According to HISS, Ni3In (Pm-3m) has a theoretical band gap Eg of 0.00 eV. As measured, Ni3In (P63/mmc) has a band gap of 0 eV (a metal, no gap).
According to DFT (LDA), Y₂In₂SeS₅ (#8) has a theoretical band gap Eg of 0.43 eV.
According to DFT-HSE06, Sn₃SiGe₄ (#8) (at 1.5 GPa) has a theoretical band gap Eg of 0.00 eV.
At the TPSSh level, BeAg₂TiS₄ (#121) (-3% uniaxial strain along [100], other dimensions held) shows a theoretical band gap Eg of 1.66 eV.